First-principles data

compound  space group  case  theory  remark  result  experiment
TiNiSnS3  -  Bi substituting for Sn in a sheet, 1 in 6  r2SCAN+rVV10  doubtful  work function 4.50 eV  -
Fe5O8  C2/m  (100) surface plane, 14.3 Å film  HSE12s  -  largest spin moment on one atom 4.291 μB  -
Ag2Au4Pd5  P-1  (010) surface plane, 4.8 Å film  hybrid DFT (HSE06)  doubtful: it includes the strain energy of another functional's geometry  surface energy 1.30 J/m²  -
As2CaCrNi  I-4m2  Mo_{Cr} center, 1 in 5  BEEF-vdW  -  density of states within about 0.4 eV of the Fermi level 0.558 states/eV per atom; spin polarisation near the Fermi level 30.28 %; net spin moment of the cell 9.589 μB; largest spin moment on one atom 2.467 μB  -
TiS2 (titanium disulphide)  -  Zr_{Ti} center in a sheet, 1 in 12  HSE12  -  theoretical widest gap near the Fermi level 0.899 eV; theoretical gap between filled and empty levels 0.899 eV  -
SiGe  R3  -  hybrid DFT (HSE06)  -  theoretical widest gap near the Fermi level 0.932 eV; theoretical gap between filled and empty levels 0.932 eV  Si0.5Ge0.5 (alloy, amorphous): optical gap = 1.45 eV (film, hydrogenated a-Si,Ge:H, about 50 at.% Ge, glow discharge, Tauc plot)
Au5Cu2  C2/c  -  PET-OMAD-S (machine-learned potential)  -  lowest optical phonon at the zone centre (negative if imaginary) 41.58 cm⁻¹  -
Ag2SiSnTe4  Fmm2  Ag_{Sn}[0] center, 32-atom cell, from the pure elements  DFT (PBEsol)  -  formation energy 0.30 eV  -
PtTa2Se6  -  Mo substituting for Ta in a sheet, 1 in 6  SevenNet-l3i5 (machine-learned potential)  -  substitution energy 1.13 eV  -
Tl2CrFI3  Immm  -  DFT (r2SCAN)  -  net magnetic moment 0.57 μB per atom  -
ZrCo5  F-43m  neutral Co vacancy (16-fold site), 24-atom cell  PBEsol+DMFT  -  largest lasting moment of a d shell in the paramagnet 1.556 μB; largest instantaneous moment of a d shell 1.844 μB  -
GeO8Sn2Zn2  C2/m  (100) surface plane, 10.4 Å film  HSE06@PBE  -  theoretical smallest direct gap 3.801 eV  -
BaSr2Hf3O9  P4/mmm  neutral Hf vacancy (site 2 of 2), 30-atom cell  DFT (r2SCAN)  -  net spin moment of the cell 4 μB; largest spin moment on one atom 0.569 μB  -
enargite-type copper selenophosphate  -  Pt_{Cu} center (site 2 of 2), 1 in 12  hybrid DFT (HSE06)  -  theoretical widest gap near the Fermi level 0.609 eV; theoretical gap between filled and empty levels 0.000 eV  undoped Cu3PSe4 (Pmn21): band gap = 1.4 eV (powder, 295 K, diffuse reflectance)
In2SeTe  R-3m  (11-20) surface plane, 6.4 Å film  DFT (PBEsol)  -  density of states within about 0.2 eV of the Fermi level 0.463 states/eV per atom  -
CrInS3  Cmc21  two-dimensional (2D) nanosheet, 2 layers  hybrid DFT (HSE06)  -  theoretical band gap 1.95 eV  -
CrI6LiRb2  P-3m1  (10-10) surface plane, 13.6 Å film  DFT-LDA  -  electron affinity 4.12 eV  -
Al4Ga2N3P3  P3m1  Te_{P} center (next to 4 Ga), 1 in 12  DFT-LDA  doubtful: it includes the strain energy of another functional's geometry  substitution energy 1.75 eV  -
KLiO  Cmce  -  MACE-MPA-0+D3(BJ) (machine-learned potential)  -  formation energy -1.63 eV per atom  -
MoRe3Sn4W4  Amm2  -  DFT (PBEsol)  -  bulk modulus 172 GPa  -
akimotoite (MgSiO3)  R-3  Ti substituting for Si, 1 in 14  r2SCAN-L  doubtful: it includes the strain energy of another functional's geometry  substitution energy -1.14 eV  -
MgO4Zn3  Cc  -  DFT (r2SCAN)  -  theoretical widest gap near the Fermi level 1.853 eV; theoretical gap between filled and empty levels 1.853 eV  MgO4Zn3 (alloy, P63mc): band gap = 3.83 eV (film, optical absorption)
C11b AlCr2  -  Ta_{Cr} center, 1 in 18  SCAN+rVV10  -  density of states within about 0.4 eV of the Fermi level 0.710 states/eV per atom  -
InZnZr2  Pmmm  (110) surface plane, 5.0 Å film  PET-OMAD-S (machine-learned potential)  -  surface energy 1.49 J/m²  -